Calculated properties

Formula, Symmetry, Case, Functional, Remark, Result, observed
V10Ge3Si3, Fmm2, -, r²SCAN, the magnetic order is undecided, max. atomic moment 0.68 Bohr magnetons; saturation magnetization 0.00 T; absolute value of the spin polarization at EF 0.00 %; energy change from FM to the most stable non-FM ordering -3 meV per magnetic atom, -
Sc5In6, Immm, -, PBEsol, -, atomic volume 22.6 A^3/atom, -
Tl2CdGeTe4, I-42m, -, r2SCAN+rVV10, -, magnetic moment per atom 0.00 μB per atom, -
Ta5W(11-2) surface, C2/m, -, r2SCAN+rVV10, -, work function φ 4.94 eV, -
Li4CrO5, C2/c, -, r²SCAN, -, mass per unit volume 2.82 g cm⁻³; ΔE vs. competing phases 22 meV atom⁻¹; cohesive energy (E_coh) 4.47 eV per atom, -
GaTa4Te4Se4(100) surface, F-43m, -, RPBE, -, RPBE adsorption energy of H 0.18 eV, -
CsCuO2, Cmcm, -, HSE06, -, calculated Eg^dir 3.34 eV; calculated fundamental gap including spin–orbit effects 3.07 eV; mass per unit volume 4.29 g cm⁻³; ΔE vs. competing phases -32 meV atom⁻¹, -
Ta11Al4, P42/mnm, (111) surface, r²SCAN, -, E_surf 2.53 J m⁻², -
FeSi15(CN2)8N16, P1, -, r²SCAN, -, atomic volume 13.1 A^3/atom, -
SrTiN2, P4/nmm, -, DD-RSH-CAM with spin-orbit coupling, -, calculated energy band gap 2.34 eV, "band gap = 1.63 eV (polycrystal, optical absorption edge)"
LiAgMgI4(112) surface, I-4, -, r²SCAN, -, E_surf 0.18 J m⁻², -
Ag3Cd, P4/mmm, -, r²SCAN, -, atomic volume 18.0 A^3/atom, -
InAl3Sb4, P-43m, point defect Cr(In), "r2SCAN+rVV10, against HSE06's band edges", -, donor ionization energy ΔED from the conduction band edge 1.38 eV; energy of the defect's acceptor level (E_VBM = 0) 0.73 eV; deepest defect level measured from the nearest band edge 0.73 eV, -
HfIn(110) surface, P4/mmm, -, r²SCAN, -, work function φ 3.97 eV, -
Mg7ZnAl8O8N8, P1, -, HSE06, -, ΔEf -2.02 eV per atom, -
Ba3ZnB5O10(PO4), Pmn21, -, r2SCAN+rVV10, -, K0 85 GPa, -
LaRuGe, P4/nmm, -, "RPA on RPBE's orbitals, for r2SCAN's lowest face", -, surface energy in the random phase approximation 0.63 J m⁻², -
Pb16CuZr12Ti3O48, P1, -, r²SCAN, the magnetic order is undecided, max. atomic moment 1.02 Bohr magnetons; saturation magnetization 0.02 T; absolute value of the spin polarization at EF 16 %; energy change from FM to the most stable non-FM ordering 0.0 meV per magnetic atom, -
Al5Se8, F-43m, -, PBEsol, -, atomic volume 21.4 A^3/atom, -
Zn2P2S6, C2/m, start: r²SCAN, GW (G₀W₀@r2SCAN), -, calculated energy band gap 3.58 eV, band gap = 3.5 eV
V4MoMn, P4/mmm, -, r2SCAN+rVV10, -, magnetic moment per atom 0.00 μB per atom, -
Fe5GaAl2, I4/mmm, -, OFR2, -, mass per unit volume 7.36 g cm⁻³; total DOS at the Fermi energy 0.86 per eV per atom, -
KNbWO6, Ima2, -, r²SCAN, -, atomic volume 15.8 A^3/atom, -
Lu7HfNb8C16, P-1, -, r²SCAN, -, magnetic moment per atom 0.00 μB per atom, -